Formula & Symmetry & System & Functional & Remark & Result & expt. \\
\hline
Mg$_{4}$Se$_{3}$Te & Cm & point defect Sb$_\text{Se}$ (site 1 of 3), doped with 8.33% Sb, biaxially strained by -1.5% in the (001) plane ({10-11} in parent hexagonal indices) & r2SCAN+rVV10 & - & net spin magnetization integrated over the cell 1 μ_B; maximum atom-resolved spin moment 0.283 μ_B & - \\
(110)-oriented nickelous oxide surface & Fm-3m & 7.4 Å thin film & optB86b-vdW & not the ground state; doubtful & net magnetic moment μ 0.38 Bohr magnetons per atom & - \\
TiTaAl6 & Cmmm & neutral Ta vacancy, 32-atom cell & PBE & - & DOS near E$_{F}$ (about ±0.4 eV) 0.323 states/eV per atom & - \\
ScNi$_{2}$ intermetallic & Fd-3m & - & PBE & - & a-axis length 6.916 Å & a = 6.926 Å (C15 Cu2Mg type) \\
Mg$_{4}$I$_{5}$Br$_{3}$ & Cm & - & LDA & doubtful & harmonic average of the effective mass of holes over crystal directions 0.717 mₑ & - \\
CuAgInSn intermetallic & P3m1 & (11-20)-oriented surface, 6.4 Å thin film & PBEsol & - & DOS near E$_{F}$ (about ±0.2 eV) 0.399 states/eV per atom & - \\
TiOBr & Pmmn & sheet, 2 layers & r2SCAN+D3(BJ) & doubtful & energy of cleavage 0.27 J/m^2 & - \\
cobalt ditelluride & Pnnm & point defect Ni$_\text{Co}$, 1 in every 8 substituted & PBEsol & - & DOS near E$_{F}$ (about ±0.4 eV) 0.716 states/eV per atom & - \\
Sn3GeSi2N8 & Pm & neutral Si-on-Sn antisite (site 1 of 3), 28-atom cell, from the pure elements & PET-OMat-S+D3(BJ) (machine-learned potential) & - & formation enthalpy -3.10 eV & - \\
(111)-oriented Cu3Au-type Rh$_{3}$Hf surface & - & 6.8 Å thin film & PBE & - & average nearest-neighbour interatomic distance 2.730 Å; film thickness measured between the outermost atomic centers 4.434 Å; shortest interatomic distance d$_{min}$ 2.717 Å & - \\
(001)-oriented elemental silicon-II surface & - & 16.5 Å thin film & r2SCAN & - & workfunction 4.38 eV & Si (Fd-3m): work function 4.8 eV (single crystal, (001) face, clean 2x1 reconstructed surface, doping below 1e18 cm-3, photoemission yield spectroscopy) \\
(100)-oriented iridium ditelluride surface & C2/m & 10.1 Å thin film & optB88-vdW & - & DOS near E$_{F}$ (about ±0.2 eV) 0.567 states/eV per atom & - \\
(0001)-oriented β-trigermanium tetranitride surface & P6$_{3}$/m & 4.7 Å thin film & PBE & - & E$_{vac}$ − E$_{VBM}$ 6.10 eV & - \\
(110)-oriented beta-gallium mononitride surface & - & 8.1 Å thin film & PBEsol & - & average nearest-neighbour interatomic distance 1.901 Å; film thickness measured between the outermost atomic centers 6.431 Å; shortest interatomic distance d$_{min}$ 1.844 Å & - \\
Sb4Se3Te3 & C2/m & (010) surface, 8.3 Å film & PBE & doubtful: it includes the strain energy of another functional's geometry & surface energy γ 0.24 J/m^2 & - \\
Ba2H3NO6 & P-62m & - & PBE+D3(BJ) & - & volume 13.4 A^3/atom & volume 13.09 Å³/atom (150 K, diffraction) \\
scandium indium gallium oxide (ScInGa$_{2}$O$_{6}$) & R3 & point defect Pb$_\text{In}$, 1 in every 4 substituted & RPBE & doubtful: it includes the strain energy of another functional's geometry & substitution energy E$_{sub}$ 2.39 eV & - \\
KBiS2 & R-3m & (11-20) surface, 8.3 Å film & PBE & - & E$_{vac}$ − E$_{VBM}$ 4.49 eV & - \\
GeSi3O8 & Cmmm & Al substituting for Si (site 2 of 2), 1 in 6 & revPBE+D3(BJ) & doubtful: it includes the strain energy of another functional's geometry & substitution energy E$_{sub}$ 0.82 eV & - \\
Zn$_{3}$Mg$_{2}$SeTe$_{4}$ & Cm & neutral point defect V$_\text{Mg}$ (next to 4 Te), 30 atoms per supercell, pure elements as reference & PBE & - & formation enthalpy 3.26 eV & - \\
(110)-oriented thortveitite-type cadmium pyrovanadate surface & - & 10.9 Å thin film & PBEsol & - & electron affinity χ 4.64 eV & - \\
hafnium ruthenium bismuth phosphide (Hf$_{3}$Ru$_{3}$BiP$_{2}$) & P-6 & - & PET-OMat-S (machine-learned potential) & - & formation energy -0.68 eV/atom & - \\
Ag$_{2}$CuAl$_{3}$ intermetallic & P3m1 & - & PBEsol & - & DOS near E$_{F}$ (about ±0.4 eV) 0.313 states/eV per atom & - \\
(10-10)-oriented alpha-manganese monotelluride surface & - & 11.0 Å thin film & LDA & not the ground state; doubtful: it includes the strain energy of another functional's geometry & surface energy γ 0.77 J/m^2 & - \\
tungsten niobium molybdenum oxide (WNb$_{2}$MoO$_{10}$) & P-4m2 & - & CHGNet 0.3.0 (machine-learned potential) & - & Voigt–Reuss–Hill shear modulus 8.44 GPa; Hill-averaged Young's modulus 24.01 GPa; highest Γ-point phonon frequency of the simulation cell 939.6 cm-1; Poisson's ratio ν$_{H}$ in the Hill approximation 0.423 & - \\
(110)-oriented chalcopyrite silver selenogallate surface & - & 6.3 Å thin film & PBEsol & - & E$_{vac}$ − E$_{VBM}$ 5.76 eV & - \\
InGaAlP3 & Imm2 & (010) surface, 6.0 Å film & PBE & - & E$_{vac}$ − E$_{VBM}$ 5.33 eV & - \\
SnPbSeTe & P4/nmm & neutral Pb-on-Te antisite, 32-atom cell & SCAN & - & computed energy separation between the highest filled and lowest empty states 0.000 eV & - \\
CdZnCl4 & C2/m & sheet, 1 layer & PBE+D3(BJ) & - & electron affinity χ 3.74 eV & - \\
AlGa$_{2}$As$_{2}$Sb & Pmn2$_{1}$ & - & PET-OMAD-S (machine-learned potential) & - & θ$_{D}$^el 303.4 K & - \\
InN & F-43m & (110) surface, 3.6 Å film & PBE+D3(BJ) & - & computed lowest direct bandgap 1.437 eV & bulk InN (zincblende, F-43m): band gap 0.61 eV (direct) \\
niobium vanadium oxide (NbVO$_{5}$) & Pmn2$_{1}$ & - & r2SCAN & - & computed lowest direct bandgap 2.243 eV & - \\